formula; space group; case; method; computed band gap [eV]; measured
FeNTi3; Cmcm; (110) face, 8.6 Å slab; r2SCAN+rVV10; 0.0; -
Cu2NiSc3; Cmmm; (010) face, 20.2 Å slab; DFT-HSE06; 0.0; -
ZrAgZn2; Fm-3m; -; DFT-HSE06; 0.0; -
Cs2H2Pd; Pnnm; (001) face, 16.3 Å slab; DFT-r2SCAN; 2.0; -
NiAu2; I4/mmm; (110) surface, 6.0 Å film; DFT (LDA); 0.0; -
SSeW; Pnma; 2D slab, 3L; DFT-r2SCAN; 1.3; SSeW (P3m1): optical gap 1.9 eV (film, 1 layer, 0 K, photoluminescence)
GeIn2STe2; I4mm; (110) face, 8.9 Å slab; DFT-PBEsol; 0.0; -
Ti2Ni2Al; P4/mbm; (100) surface, 6.7 Å film; DFT-HSE06; 0.0; -
Au4Cu5Pt; P4/mmm; -; DFT-HSE06; 0.0; -
As2Ba2Cd; Ibam; -; DFT-r2SCAN; 1.0; -
thallium(III) oxychloride (TlOCl); Pmmn; -; HSE06+D3; 2.0; -
Fe3Ga2; R-3m; (11-20) face, 8.1 Å slab; DFT-PBEsol; 0.0; -
chalcopyrite ZnGeP2; I-42d; -; AK13; 2.0; band gap 2.2 eV (chalcopyrite, 298 K)
Ca3Ga3Ni2; C2/m; -; DFT (LDA); 0.0; -
GaPdRhZn; P4mm; (110) face, 12.9 Å slab; DFT-HSE06; 0.0; -
BaSiSr; Pnma; (100) face, 12.6 Å slab; HISS+SOC; 0.5; -